compound, space group, system, functional, remark, result, measured
orthorhombic WHfO4, Cmmm, -, PET-OMat-S (machine-learned potential), doubtful: it relaxed to a cell whose proportions differ from the given one's by over 8%, lowest optical phonon at the zone centre (negative if imaginary) -358.8 cm⁻¹, -
cubic Fe7Co, Im-3m, -1.2% equibiaxial strain in (001), DFT (PBEsol), doubtful, energy relative to the unstrained cell 3.439 meV/atom, -
trigonal Hf2VN3, P-3m1, -1.2% equibiaxial strain in (11-20), MACE-MPA-0 (machine-learned potential), -, "energy relative to the unstrained cell 4.502 meV/atom; mean in-plane stress, positive in tension -5.728 GPa", -
tetragonal SrO2, I4/mmm, -, DFT (r2SCAN), -, lattice constant a 3.545 Å; lattice constant c 6.691 Å; density 4.723 g/cm³; mean distance to the nearest neighbour 1.865 Å, "a = 3.56, c = 6.56 Å (C11 type), density = 4.78 g/cm³"
RuPtCu2Al8, C2, -, revPBE, -, density of states within about 0.4 eV of the Fermi level 0.458 states/eV per atom, -
WN2, Fd-3m, +4.5% uniaxial strain along [001], DFT (PBE), -, volume 26.4 Å³/atom, unstrained WN2 (R-3m): volume = 13.18 Å³/atom (diffraction)
trigonal ordered Cd0.5Zn0.5S, P3m1, +3% equibiaxial strain in (10-10), DFT (PBEsol), -, lattice constant c 20.18 Å; density 4.448 g/cm³; mean distance to the nearest neighbour 2.408 Å; shortest distance from Cd to its first shell of neighbours 2.509 Å; longest distance from Cd to its first shell of neighbours 2.556 Å; strain normal to the (10-10) plane -2.914 %, -
marcasite-type FeP2, Pnnm, +1.5% biaxial strain in the (001) plane, hybrid DFT (HSE06), -, calculated smallest direct gap 1.830 eV, -
Nb2W2Se5Te3, P3m1, -, rSCAN, -, density of states within about 0.4 eV of the Fermi level 0.405 states/eV per atom, -
Zr2NO, R-3m, at 7.5 GPa, rev-vdW-DF2, -, density of states within about 0.2 eV of the Fermi level 0.378 states/eV per atom; mean Fermi velocity 7.574 10⁵ m/s, -
orthorhombic SrPbHfTiO6, Pmmm, "+3% (001) biaxial strain, out-of-plane dimension fixed", DFT (PBEsol), -, mean distance to the nearest neighbour 2.176 Å; shortest distance from Ti to its first shell of neighbours 1.974 Å; longest distance from Ti to its first shell of neighbours 2.076 Å, -
hexagonal WVO4, P-6m2, -, PBE+D3(BJ), -, density of states within about 0.2 eV of the Fermi level 0.306 states/eV per atom; spin polarisation near the Fermi level -61.40 %; largest spin moment on one atom 0.562 μB, -
CsSr4, R-3m, -, rev-vdW-DF2, without LO-TO splitting, highest zone-center phonon frequency 92 cm-1, -
trigonal ordered Nb0.5Ta0.5N, P-3m1, -, DFT (PBE), -, density of states within about 0.2 eV of the Fermi level 0.270 states/eV per atom; mean Fermi velocity 4.418 10⁵ m/s; shear modulus (Hill average) 193.5 GPa; Young's modulus (Hill average) 481.8 GPa; elastic constant C11 494.3 GPa; elastic constant C12 255.2 GPa, -
Ti2HgC2, P4mm, -1.5% uniaxial strain along [110], DFT (PBE), -, mean transverse strain 0.298 %, -
rhombohedral Li2SnMoO6, R3, -, CHGNet 0.3.0 (machine-learned potential), -, elastic constant C11 127.0 GPa; elastic constant C12 69.89 GPa; elastic constant C13 11.40 GPa; elastic constant C33 63.90 GPa; elastic constant C44 3.09 GPa, -